First-principles data

crystal, space group, case, method, result, experiment
rhombohedral ordered Cd₀.₇₅Hg₀.₂₅Te, "R3m, #160", +1.5% axial strain in the [11̄00] direction, GW (G₀W₀@HSE06), computed band gap 1.00 eV, "Cd0.75Hg0.25Te (alloy, F-43m): optical gap = 1.03 eV (film, electrodeposited, annealed at 300 C, optical absorption)"
monoclinic ordered Al₂Se₁.₅S₁.₅, "Cm, #8", -, rVV10, bulk modulus 41 GPa, -
tetragonal SrRhSi, "P4/nmm, #129", -, HSE06, lowest optical phonon at the zone centre (negative if imaginary) 90.57 cm⁻¹, -
tetragonal Pb₄Sb₂O, "I4/mmm, #139", -, optB86b-vdW+U, computed band gap 0.00 eV, -
AgIn2, P4/nmm, -, LDA, density of states within about 0.2 eV of the Fermi level 0.352 states/eV per atom, -
tetragonal MgAgSn₂, "P4/mmm, #123", -, GGA-PBEsol, energy of formation -0.08 eV per atom, -
monoclinic Pb₂O₃, "P2₁/c, #14", at 4 GPa, SevenNet-0 (machine-learned potential), volume 15.4 Å³ per atom, Pb2O3 (P21/c) at ambient pressure: volume = 15.28 Å³/atom (diffraction)
tetragonal ZrTi₂Al₂, "P4/mbm, #127", -, r2SCAN+SOC, energy of formation -0.36 eV per atom, -